DFT results

Within PBEsol, Ga1 P1 (under biaxial strain of -1.5% in the (001) plane) is found to have a Poisson's ratio (Hill average) of 0.256, a longitudinal speed of sound in a polycrystal of 6.191 km/s, a transverse speed of sound in a polycrystal of 3.546 km/s and an elastic Debye temperature of 433.7 K. Measurements on unstrained Ga1 P1 (F-43m) find a Poisson's ratio of 0.31 (single crystal), a longitudinal speed of sound of 6.3 km/s, a transverse speed of sound of 3.75 km/s and a Debye temperature of 444 K (from elastic constants).
rock-salt ZrC (Fm-3m) was studied in PBEsol, where its Poisson's ratio (Hill average) equals 0.210, its longitudinal speed of sound in a polycrystal equals 8.300 km/s, its transverse speed of sound in a polycrystal equals 5.027 km/s and its elastic Debye temperature equals 708.2 K. Experiment gives ZrC (Fm-3m) a Poisson's ratio of 0.196 (cubic, 293 K, polycrystal average from single-crystal data), a longitudinal speed of sound of 8.24 km/s (298 K) and a Debye temperature of 690 K (NaCl type, from elastic constants).
Within PBEsol, tetragonal B2 N1 P1 (I-42d, #122) (under biaxial strain of +1.5% in the (110) plane) is found to have a Poisson's ratio (Hill average) of 0.131, a longitudinal speed of sound in a polycrystal of 12.64 km/s, a transverse speed of sound in a polycrystal of 8.237 km/s and an elastic Debye temperature of 1306 K.
MgO (Fm-3m) (at 6 GPa) was studied in PBEsol, where its Poisson's ratio (Hill average) equals 0.196, its longitudinal speed of sound in a polycrystal equals 9.951 km/s, its transverse speed of sound in a polycrystal equals 6.117 km/s and its elastic Debye temperature equals 964.6 K. When MgO (cubic, Fm-3m) at ambient pressure is measured, the Debye temperature is 950 K (single crystal). When MgO (periclase, Fm-3m) at ambient pressure is measured, the longitudinal speed of sound is 9.68 km/s. When MgO (rock salt, Fm-3m) at ambient pressure is measured, the Poisson's ratio is 0.182 (298 K, Hill average from single-crystal constants, ultrasonic pulse) and the transverse speed of sound is 6.04 km/s (polycrystal).
zinc-blende ZnS was studied in PBEsol, where its Poisson's ratio (Hill average) equals 0.311, its longitudinal speed of sound in a polycrystal equals 5.462 km/s, its transverse speed of sound in a polycrystal equals 2.859 km/s and its elastic Debye temperature equals 355.9 K. Experimentally, ZnS (F-43m) has a Poisson's ratio of 0.29 (sphalerite, CVD material), a longitudinal speed of sound of 5.31 km/s (sphalerite), a transverse speed of sound of 2.56 km/s (sphalerite, mean value for mineral) and a Debye temperature of 315 K (zincblende).
Within PBEsol, zinc-blende InP (F-43m) (-1.2% uniaxial strain along [110]) is found to have a Poisson's ratio (Hill average) of 0.297, a longitudinal speed of sound in a polycrystal of 4.821 km/s, a transverse speed of sound in a polycrystal of 2.591 km/s and an elastic Debye temperature of 293.8 K. In experiments on unstrained InP (F-43m), the Poisson's ratio is 0.36 and the transverse speed of sound is 3.1 km/s. In experiments on unstrained InP (zincblende, F-43m), the longitudinal speed of sound is 5.13 km/s (300 K) and the Debye temperature is 321 K (0 K).
Within PET-OMAD-S (machine-learned potential), Mo is found to have a Poisson's ratio (Hill average) of 0.341, a longitudinal speed of sound in a polycrystal of 6.060 km/s, a transverse speed of sound in a polycrystal of 2.981 km/s and an elastic Debye temperature of 401.1 K. Measurements on it find a Poisson's ratio of 0.32 (bcc, 298 K), a longitudinal speed of sound of 6190 m/s (bcc, 293.15 K), a transverse speed of sound of 3347 m/s (direct shear wave propagation) and a Debye temperature of 470 K (calorimetric, low-temperature limit).
rock-salt ZrN (Fm-3m, #225) was studied in PET-OMAD-S (machine-learned potential), where its Poisson's ratio (Hill average) equals 0.265, its longitudinal speed of sound in a polycrystal equals 7.513 km/s, its transverse speed of sound in a polycrystal equals 4.251 km/s and its elastic Debye temperature equals 618.7 K. As measured, it has a Poisson's ratio of 0.22 (sound velocity) and a Debye temperature of 515 K (B1, calorimetric, computed per mole of metal atoms only, low-temperature specific heat).
cubic Br2 Ca1 (Fm-3m, #225) was studied in PBEsol, where its Poisson's ratio (Hill average) equals 0.365.
L12 PdCu3 (Pm-3m, #221) was studied in PBEsol, where its Poisson's ratio (Hill average) equals 0.351, its longitudinal speed of sound in a polycrystal equals 5.014 km/s, its transverse speed of sound in a polycrystal equals 2.404 km/s and its elastic Debye temperature equals 349.3 K. In experiments on PdCu3 (Fm-3m), the Debye temperature is 323 K (calorimetric, disordered).
fcc Li was studied in PET-OMAD-S (machine-learned potential), where its Poisson's ratio (Hill average) equals 0.294. Experiment gives Li (Im-3m) a Poisson's ratio of 0.381 (acoustic pulse-echo).
Within PBEsol, rock-salt CaS (Fm-3m) is found to have a Poisson's ratio (Hill average) of 0.223, a longitudinal speed of sound in a polycrystal of 6.627 km/s, a transverse speed of sound in a polycrystal of 3.957 km/s and an elastic Debye temperature of 462.5 K.